DFT results

Compound  Space group  Case  lab value  Theory  Remark  Result
MgNaP  P63mc  -  -  DFT (PBEsol)  -  theoretical density 1.765 g cm⁻³; mean NN distance 2.641 Å; lattice parameter along the a axis 4.283 Å; c 9.268 Å; mean bond length between the Mg site and its 3 nearest neighbours 2.501 Å
Sn2Si3Ge5  R3m  -  -  PET-OMAD-S (machine-learned potential)  -  Voigt–Reuss–Hill shear modulus 31.04 GPa; Young's modulus E in the Hill approximation 79.80 GPa; C11 107.8 GPa; C12 40.58 GPa; C13 35.21 GPa; C33 120.3 GPa
Ba2AsTaS6  R-3  -  -  DFT (PBE)  -  heat of formation -1.1 eV per atom
Sn3S2Se  P-3m1  -  -  DFT (PBE)  -  heat of formation -0.4 eV per atom
Al2GeSiO7  Cm  -  -  rigid-ion Morse (force field)  -  frequency of the lowest Γ-point optical mode (negative values denote imaginary frequencies) -73.96 cm-1
AlCuC2O6  R-3  (0001) in-plane biaxial strain of +1.5%  -  WC  -  computed band gap 1.3 eV
Cd6S3Se2Te  Cm  uniaxial strain ε = +1% along [100]  -  DFT-LDA  doubtful: the gap is so narrow that the bands may be inverted  m_e* 0.06 m_0
Bi2Cd3S2Cl8  C2/m  -  -  PBE+D3  -  computed band gap 2.7 eV
Hg3Mg5S4Se4  R3m  (0001) in-plane biaxial strain of +3%  -  DFT (PBE)  -  elastic strain energy 12.17 meV per atom; mean biaxial stress (tension positive) 2.433 GPa
WNbS3Te  P3m1  (0001) in-plane biaxial strain of +1.5%  -  DFT-LDA  -  electronic DOS in a window of about ±0.2 eV centered on the Fermi energy 0.868 states/eV per atom
SiGe  R3m  +0.8% biaxial strain in the (0001) plane  -  DFT (PBEsol)  -  frequency of the lowest Γ-point optical mode (negative values denote imaginary frequencies) 84.38 cm-1
TiHfS4  P-3m1  -  -  SevenNet-l3i5+D3(BJ) (machine-learned potential)  -  cell volume per atom 20 Å^3/atom
CdPbRb2F6  P4/mmm  -  -  AM05  -  heat of formation -2.5 eV per atom
TiSnSr2O6  I4/m  -  -  r2SCAN meta-GGA  -  theoretical density 5.750 g cm⁻³; mean NN distance 2.103 Å; lattice parameter along the a axis 5.608 Å; c 8.040 Å; minimum Sn–neighbor distance d_min 2.051 Å
Ru2TaTi  Fm-3m  -  -  DFT (PBEsol)  -  Fermi-surface average of v_F 3.550 10⁵ m/s; Voigt–Reuss–Hill shear modulus 80.49 GPa; Young's modulus E in the Hill approximation 218.5 GPa; C11 340.6 GPa; C12 212.8 GPa; C44 93.92 GPa
Ga3AlO6  Cm  +3% shear strain between [100] and [010]  -  DFT (PBEsol)  -  m_e* 0.26 m_0
AlCoCu2  P-3m1  uniaxial strain ε = +1.5% along [0001]  -  EAM (force field)  -  elastic strain energy 1.175 meV per atom; uniaxial stress (+ tensile, − compressive) 1.956 GPa
IrRu2HfO8  Pmmm  -  -  DFT (PBE)  -  lattice parameter along the a axis 3.170 Å; b 6.537 Å; c 6.556 Å; theoretical density 8.568 g cm⁻³; mean NN distance 1.996 Å; shortest Ir nearest-neighbour distance 1.977 Å
CuAu-type GaInP2  -  (001) in-plane biaxial strain of +1%  unstrained GaInP2 (alloy, F-43m): band gap 1.9 eV (295 K)  DFT (PBE)  -  computed band gap 0.7 eV
Al4As3Sb  R3m  -  -  r2SCAN meta-GGA  -  cell volume per atom 24 Å^3/atom
NbTiN2  P4/mmm  -  -  DFT-LDA  -  electronic DOS in a window of about ±0.4 eV centered on the Fermi energy 0.449 states/eV per atom
MoHf2CN2  P3m1  (0001) in-plane biaxial strain of -1%  -  DFT (PBEsol)  -  lattice strain Δd/d_0 of the (0001) planes 0.912 %
PbGaPt6  P4/mmm  ε_biax = +1.5% in the (100) plane, all other strains zero  -  PET-OMat-S (machine-learned potential)  -  elastic strain energy 8.348 meV per atom; mean biaxial stress (tension positive) 5.157 GPa
MoSbBr  P-6m2  at 2 gigapascals  -  DFT-LDA  -  electronic DOS in a window of about ±0.2 eV centered on the Fermi energy 1.002 states/eV per atom